Benchmark for γ-CsPbI3 (Pnma)

Formation energy
- measured: -538.9 kJ/mol, or -1.117 eV/atom (formation enthalpy, solution calorimetry in DMSO)
- calculated, GGA-PBE: -1.053 eV/atom
- calculated, HSE: -1.217 eV/atom
- calculated, revPBE+D3: -1.006 eV/atom
- calculated, SCAN: -1.113 eV/atom
- calculated, r²SCAN: -1.208 eV/atom
- calculated, vdW-DF2: -1.115 eV/atom
- calculated, HSE06+D3: -1.117 eV/atom
- calculated, GGA-PBEsol: -1.209 eV/atom
- calculated, PBE0: -1.155 eV/atom
- calculated, r2SCAN, corrected for spin-orbit coupling: -1.136 eV/atom
- calculated, HSE06, corrected for spin-orbit coupling: -1.08 eV/atom
- calculated, revPBE: -1.042 eV/atom
- calculated, vdW-DF-cx: -1.019 eV/atom
- calculated, LDA: -0.992 eV/atom

Bulk modulus
- measured: 14 GPa (powder, synchrotron XRD in a diamond anvil cell)
- calculated, r2SCAN+rVV10: 15 GPa
- calculated, PET-MAD-S 1.6 (machine-learned potential): 13.13 GPa
- calculated, GGA-PBEsol: 13.1 GPa
- calculated, r²SCAN: 12.65 GPa

Volume
- measured: 47.46 Å³/atom (295 K, diffraction)
- calculated, r2SCANh: 48.69 Å³/atom
- calculated, BEEF-vdW: 51.74 Å³/atom
- calculated, PET-OMat-S (machine-learned potential): 48.48 Å³/atom
- calculated, GGA-PBEsol: 43.8 Å³/atom
- calculated, r²SCAN: 46.62 Å³/atom
- calculated, optB88-vdW: 47.15 Å³/atom
- calculated, PBE0: 49.31 Å³/atom
- calculated, GGA-PBE: 48.57 Å³/atom
- calculated, r2SCAN-L: 48.5 Å³/atom
- calculated, PET-MAD-S 1.6 (machine-learned potential): 46.11 Å³/atom
- calculated, LDA: 43.3 Å³/atom
- calculated, HSE06+D3: 45.11 Å³/atom
- calculated, LAK: 50.07 Å³/atom
- calculated, HSE: 47.51 Å³/atom